DFT results

ordered In0.5Ga0.5N [P3m1] by DFT-PBEsol (remark: doubtful: the result may have an error that comes from the set-up or the analysis) → computed max. energy gap near EF 0.434 eV; vs measured: In0.5Ga0.5N (alloy, wurtzite, P63mc): band gap = 1.75 eV (film, 295 K, optical absorption)
germanium antimonide (GeSb) [Fm-3m], (0 0 1) surface plane, 14.3 Å thin film by DFT (LDA) → surface energy per unit area 0.5 J/m²
ordered PbHf0.5Ti0.5O3 [P4mm], neutral vacancy on the oxygen sublattice (next to 1 Ti), 40-atom simulation cell, with respect to the elemental phases by DFT-PBEsol → formation enthalpy 5.0 eV
Hf3Zr2N5 [Immm], (010) surface, 6.8 Å film by DFT-r2SCAN → surface energy per unit area 1.6 J/m²
aluminium nitride (AlN) [Fm-3m], (1 1 0) surface plane, 4.3 Å thin film by LAK (remark: doubtful: the gap is so narrow that the bands may be crossed or inverted) → computed direct gap Eg,dir 0.035 eV; vs measured: AlN (F-43m): smallest direct gap = 5.93 eV (film, spectroscopic ellipsometry)
ordered InAs0.5Sb0.5 [P3m1] by DFT-PBEsol → length of lattice vector a 4.450 Å, c 7.324 Å
ThPd2H2 [P6/mmm] by DFT-r2SCAN → heat of formation -0.6 eV per atom
SmScCo4 [F-43m] by DFT-PBEsol (remark: doubtful) → atomic volume 14 Å3/atom
HfWC [P3m1], (11-20) surface plane, 4.6 Å thin film by SevenNet-0 (machine-learned potential) → surface energy per unit area 2.7 J/m²
rutile rhodium(IV) oxide, neutral vacancy on the rhodium sublattice, cell size N_atoms = 24 by DFT-PBEsol → N(E) within ~0.4 eV of EF 0.670 states/eV per atom
monoclinic Cr5Te8 [C2/m], neutral Cr interstitial, 26-atom cell by DFT-PBEsol → N(E) within ~0.4 eV of EF 0.463 states/eV per atom, spin polarization P close to the Fermi level 40.34 %, net μ_spin per cell 33.39 μ_B, largest on-site spin moment 2.993 μ_B
ordered Si1.5Ge1.5N4 [R-3m] by DFT-PBEsol → compression modulus 272 GPa
HfTiO4 [P2/c], (001) surface, 5.1 Å film by DFT-PBE → ionisation energy 6.1 eV
ordered Hf0.5Zr0.5SiO4 [I-4m2], silicon-site boron (site 2 of 2), on 1 of 8 sublattice sites by DFT-PBEsol → net μ_spin per cell 1 μ_B, largest on-site spin moment 0.144 μ_B
rocksalt chromium monocarbide, chromium-site niobium, on 1 of 16 sublattice sites by DFT-PBE → length of lattice vector a 4.134 Å, average of the 6 shortest interatomic distances from the doping site 2.142 Å, change in average atomic volume 2.356 %
barium dichloride (BaCl2), (001) film, t ≈ 9 Å, outermost Cl atoms replaced with F by optB88-vdW → computed direct gap Eg,dir 4.707 eV
In3GaSbP3 [R3m] by WC → mixing energy relative to In4SbP3 and Ga4SbP3 in the P-43m structure 11.45 meV atom⁻¹
TiNbCN [P4/mmm] by AM05 → N(E) within ~0.4 eV of EF 0.378 states/eV per atom
PbSiC2 [P63mc], (11-20) surface plane, 6.8 Å thin film by DFT-PBE → computed direct gap Eg,dir 0.480 eV
TeSe5 [C2] by r2SCAN+D3(BJ) → compression modulus 19 GPa
ordered In0.5Ga0.5S [R3m], sheet, thickness of 4 layers by DFT (LDA) (remark: doubtful) → ionisation energy 6.4 eV
Y2CdZrO6 [P21/c], (0 0 1) surface plane, 11.5 Å thin film by DFT-PBE → ionisation energy 5.2 eV
ZrGeO4 [I41/a], (001) surface, 10.5 Å film by DFT-r2SCAN → surface energy per unit area 1.1 J/m²
Ni2MnGa [I4/mmm], (1 0 0) surface plane, 7.5 Å thin film by DFT-PBEsol → N(E) within ~0.2 eV of EF 0.753 states/eV per atom, spin polarization P close to the Fermi level -8.50 %, largest on-site spin moment 3.749 μ_B
niobium monophosphide (NbP) [I41md], (1 1 0) surface plane, 4.7 Å thin film by MACE-MPA-0+D3(BJ) (machine-learned potential) → surface energy per unit area 2.5 J/m²
herzenbergite (stannous sulfide), sheet, thickness of 2 layers by rVV10 → cleavage energy 0.6 J/m²
ZrSnS4, sheet by LAK → electron affinity χ 6.1 eV
stannic fluoride (SnF4) [I4/mmm], sheet, thickness of 3 layers by rev-vdW-DF2 → computed E_gap 3.3 eV
tetragonal BaTiO3 [P4mm], neutral Ti vacancy, 30-atom cell by DFT-PBEsol → average outward relaxation of the first-neighbor shell around the defect 0.179 Å, maximum host-atom displacement Δr_max 0.297 Å
LaTaN2O [Fmmm], nitrogen-site carbon (6-fold site), on 1 of 12 sublattice sites by DFT-PBEsol → length of lattice vector a 7.872 Å, lattice parameter b 7.975 Å, c 8.285 Å, average of the 2 shortest interatomic distances from the doping site 2.102 Å, change in average atomic volume 0.630 %
Ti2CN [P4/mmm] by DFT-PBE → N(E) within ~0.2 eV of EF 0.309 states/eV per atom, average Fermi velocity 6.078 10⁵ m/s
Hg3ZnSeSTe2 [Cm] by DFT-PBEsol → crystallographic density Dx 7.441 g cm⁻³, mean NN distance 2.565 Å, length of lattice vector a 14.48 Å, lattice parameter b 4.311 Å, c 7.509 Å, cell angle beta (conventional cell) 100.3 deg